Al2Li3 (space group R-3m, rhombohedral); revPBE+D3; heat of formation -0.22 eV atom⁻¹
dipotassium tetraborate (K2B4O7) (space group P-1, triclinic); revTPSS; a 6.530 angstrom; unit-cell edge length b 9.731 angstrom; lattice constant c 10.476 angstrom; lattice angle α 89.30 deg; ∠(a, c) 77.40 deg; γ 78.86 deg
rock salt lanthanum monoantimonide; MS2; a 6.496 angstrom; vs experimental value: a = 6.48 Å (NaCl type (B1))
PbAlO(BO3) (space group Pnma); revPBE; heat of formation -2.16 eV atom⁻¹
terbium tetraboride (TbB4) (space group P4/mbm, tetragonal); hybrid DFT (HSE06); bulk elastic modulus 188 GPa; vs experimental value: bulk modulus = 176.1 GPa (powder, 295 K, diamond-cell XRD to 10 GPa)
calcium subnitride (Ca2N) (space group R-3m, rhombohedral); r2SCANh; a 3.593 angstrom; lattice constant c 19.336 angstrom; vs experimental value: a = 3.624, c = 19.1 Å (powder diffraction)
Ba3ThSe7 (space group Imm2), on the r2SCAN+rVV10 structure; r2SCAN0; computed lowest direct bandgap 2.64 eV
Ta4CaO11 (space group P6322, hexagonal), geometry optimized with r2SCAN; DD-RSH-CAM with spin-orbit coupling; computed lowest direct bandgap 6.26 eV; vs experimental value: band gap = 4.5 eV (optical transmission)
thallium vanadium sulfide (Tl3VS4) (space group I-43m, cubic); DFT (PBE); a 7.678 angstrom; vs experimental value: a = 7.504 Å (diffraction)
B1 lithium chloride; revPBE+D3; static dielectric constant ε0 9.9; vs experimental value: static permittivity = 11.95
monoclinic zirconium oxide; vdW-DF-cx; volume 11.6 Å^3/atom; vs experimental value: volume = 11.88 Å³/atom (diffraction)
CaMg2Bi2 (space group P-3m1); r2SCAN+rVV10, corrected for spin-orbit coupling; computed band-gap energy 0.47 eV